Simulation summary

* Cu6TiIn (No. 11), 2 + 2 superlattice: PBEsol volume 13.0 Å³/atom
* Al2Si2SbP (No. 6), 1 + 1 superlattice: PET-MAD-S 1.6 (machine-learned potential) volume 23.2 Å³/atom
* Mo4IrRhCo2 (P4/nmm), 2 + 2 superlattice: N12 volume 13.6 Å³/atom
* CoPt2Al2 (No. 44): PET-OMat-S (machine-learned potential) volume 14.1 Å³/atom
* α-TiCr2: PET-OMat-S (machine-learned potential) volume 13.4 Å³/atom; vs experimental value: TiCr2 (P63/mmc): volume = 14.05 Å³/atom (diffraction)
* tungsten(VI) oxide (No. 173): PET-MAD-S 1.6 (machine-learned potential) volume 12.0 Å³/atom; vs experimental value: WO3 (P21/c): volume = 13.24 Å³/atom (diffraction)
* ordered Zr1.5Ti1.5Sn (No. 164), 2 + 2 superlattice: MACE-MPA-0 (machine-learned potential) volume 20.1 Å³/atom
* HfCr2 (No. 227): HSE06 volume 14.5 Å³/atom
* Li2MnBr2Cl2 (No. 25), 2 + 2 superlattice: WC volume 21.1 Å³/atom
* IrAl2 (No. 225): PET-OMAD-S (machine-learned potential) volume 16.7 Å³/atom
* TaMnO2F4 (No. 123), 2 + 2 superlattice: r2SCAN (remark: not the ground state) volume 14.8 Å³/atom
* LuVCo4 (No. 216): PBEsol (remark: doubtful) volume 12.5 Å³/atom